{"formula": "AlPd40Sc7Sn8", "sg": "I4/mmm", "xc": "DFT (r2SCAN)", "heat of formation [eV atom⁻¹]": -0.7}
{"formula": "Bi4Ca4NbS8Y7", "sg": "P3m1", "xc": "DFT (r2SCAN)", "heat of formation [eV atom⁻¹]": -1.7}
{"formula": "Cu2AuO3", "sg": "P2/m", "xc": "DFT (r2SCAN)", "heat of formation [eV atom⁻¹]": -0.5}
{"formula": "Be24Hf6O42Pb5Sr", "sg": "P31m", "xc": "DFT (r2SCAN)", "heat of formation [eV atom⁻¹]": -2.9}
{"formula": "InAl2Sb3", "sg": "P63mc", "xc": "r2SCAN+rVV10", "heat of formation [eV atom⁻¹]": -0.2}
{"formula": "Ga2MoZn", "sg": "I4/mmm", "xc": "DFT (r2SCAN)", "heat of formation [eV atom⁻¹]": -0.2}
{"formula": "PtCu", "sg": "P-6m2", "xc": "DFT (PBEsol)", "heat of formation [eV atom⁻¹]": -0.1}
{"formula": "KNiS4V", "sg": "P4_2/mnm", "xc": "r2SCAN+rVV10", "heat of formation [eV atom⁻¹]": -1.0}
{"formula": "SbB3Se6", "sg": "P-1", "xc": "r2SCAN+rVV10", "heat of formation [eV atom⁻¹]": -0.2}
{"formula": "β-nickelous oxalate", "experimental value": "formation enthalpy -857.1 kJ/mol (National Bureau of Standards tables' recommended value)", "xc": "r2SCAN+U", "heat of formation [eV atom⁻¹]": -1.3}
{"formula": "CuSi2O4(OH)", "sg": "P-1", "xc": "r2SCAN+U+rVV10", "heat of formation [eV atom⁻¹]": -2.2}
{"formula": "Co4Mn4Rh4Sb3Sn", "sg": "P-43m", "xc": "DFT (r2SCAN)", "heat of formation [eV atom⁻¹]": -0.3}
{"formula": "In2OTi2", "sg": "P-3m1", "xc": "r2SCAN+rVV10", "heat of formation [eV atom⁻¹]": -1.1}
{"formula": "Lu3Mg2Ga2TaO12", "sg": "I41/a", "xc": "DFT (r2SCAN)", "heat of formation [eV atom⁻¹]": -3.1}
{"formula": "N6Re3Sc", "sg": "Cm", "xc": "DFT (r2SCAN)", "heat of formation [eV atom⁻¹]": -0.4}
{"formula": "As2BaSn", "sg": "C2/c", "case": "spin-unpolarized", "xc": "DFT (r2SCAN)", "heat of formation [eV atom⁻¹]": -0.8}